Calculated properties

Ba$_{2}$TiRuO$_{6}$ (Fm$\bar{3}$m) (+1.5% shear strain between [110] and [001]) was studied in PBE, where its mean nearest-neighbour distance equals 2.169 angstrom, its minimum first-shell distance around Ba equals 2.830 angstrom and its maximum first-shell Ba–neighbour separation r$_{max}$ equals 2.860 angstrom.

tantalum tetratelluride (P4/mcc) (-3.6% biaxial strain in the (001) plane, other dimensions held) was studied in PBEsol, where its mean nearest-neighbour distance equals 2.840 angstrom, its minimum first-shell distance around Te equals 2.840 angstrom and its maximum first-shell Te–neighbour separation r$_{max}$ equals 3.224 angstrom.

Sc$_{3}$PbC (Pm$\bar{3}$m) (+1.5% biaxial strain in the (001) plane, other dimensions held) was studied in PBE, where its mean nearest-neighbour distance equals 2.488 angstrom, its minimum first-shell distance around Sc equals 2.280 angstrom and its maximum first-shell Sc–neighbour separation r$_{max}$ equals 2.314 angstrom.

ordered CdSe$_{0.25}$Te$_{0.75}$ (P$\bar{4}$m2) (on the lattice of Hg4SeTe3) was studied in MACE-MPA-0 (machine-learned potential), where its elastic tensor component C$_{44}$ equals 17.72 GPa, its Poisson's ratio (Voigt–Reuss–Hill average) equals 0.331, its longitudinal sound velocity v$_{l}$ (polycrystalline) equals 3.023 km/s, its S-wave velocity of the polycrystalline material equals 1.518 km/s and its Debye temperature (elastic) equals 154.2 K.

L12 YIn$_{3}$ was studied in rSCAN (remark: doubtful: it includes the strain energy of another functional's geometry), where its ΔH$_{f}$ equals -0.54 eV per atom.

B1-MoN (Fm-3m) was studied in r2SCAN, where its DOS at the Fermi level equals 0.864 states/eV per atom and its mean carrier speed at the Fermi energy equals 5.937 10⁵ m/s.

Sc$_{2}$YAlO$_{6}$ (P$\bar{6}$m2) was studied in revPBE, where its calculated bandgap equals 3.68 eV.

Within LDA, Na3InF6 (Fm-3m) is found to have a lowest ω$_{opt}$(Γ) (< 0 if imaginary) of -148.1 cm⁻¹.

AlTa$_{3}$Co$_{8}$ (P3m1) was studied in MACE-MPA-0 (machine-learned potential), where its ΔH$_{f}$ equals -0.24 eV per atom.

TaRuIrCo (Pmmm) (+2.4% uniaxial strain along [010]) was studied in vdW-DF-cx, where its electronic density of states near the Fermi level (within about 0.2 eV) equals 0.891 states/eV per atom and its mean carrier speed at the Fermi energy equals 3.766 10⁵ m/s.

When WSe2 (P63/mmc) is measured, the volume is 20.15 Å³/atom (diffraction). 2H-WSe2 (P63/mmc) was studied in PET-OMat-S+D3(BJ) (machine-learned potential), where its average volume per atom equals 20.0 Å³/atom.

MnZn$_{3}$ (P4/mmm) (+2.25% biaxial strain in the (100) plane) was studied in WC, where its magnetization M equals 0.00 μ_B/atom.

TiMo2C3 (P-6m2) was studied in SevenNet-l3i5 (machine-learned potential), where its lowest ω$_{opt}$(Γ) (< 0 if imaginary) equals 69.14 cm⁻¹.

ordered Hf$_{0.25}$Zr$_{0.5}$Ti$_{0.25}$O$_{2}$ (I$\bar{4}$) was studied in GW (G₀W₀@PBEsol), where its calculated minimum direct energy gap equals 5.404 eV.

Within PBE, ordered In$_{0.5}$Al$_{0.5}$N (P3m1) (+1.5% biaxial strain in the (0001) plane, other dimensions held) (remark: doubtful) is found to have a static dielectric constant κ of 11.8.

Within PET-OMat-S (machine-learned potential), Ag$_{3}$Cu$_{2}$NiSn$_{2}$ (Pm) is found to have a bulk elastic modulus of 87 GPa.